Computed values

Compound & Space group & System & Theory & Remark & Result & experiment \\
\hline
Pt$_4$Tl$_2$Bi$_3$Br$_3$ & - & nanosheet & RPBE & doubtful & CBM depth below vacuum 3.48 eV & - \\
GeBi$_2$Sb$_2$Te$_7$ & P3m1 & biaxially strained by +1% in the (0001) plane & rev-vdW-DF2 & doubtful: the gap is so narrow that the bands may be inverted & directionally averaged hole effective mass (harmonic mean) 0.057 m_0 & - \\
Cd2ZnSe3 & I-4m2 & - & HSE06@PBE & - & computed smallest valence-to-conduction band gap at the same k-point 1.528 eV & Cd2ZnSe3 (alloy, P63mc): band gap = 1.99 eV (295 K, photoluminescence) \\
Hf$_2$ZrTiO$_8$ & Cmm2 & [100] axis strained uniaxially by -3% & PET-MAD-S 1.6 (machine-learned potential) & - & mean atomic volume 11.8 Å3/atom & - \\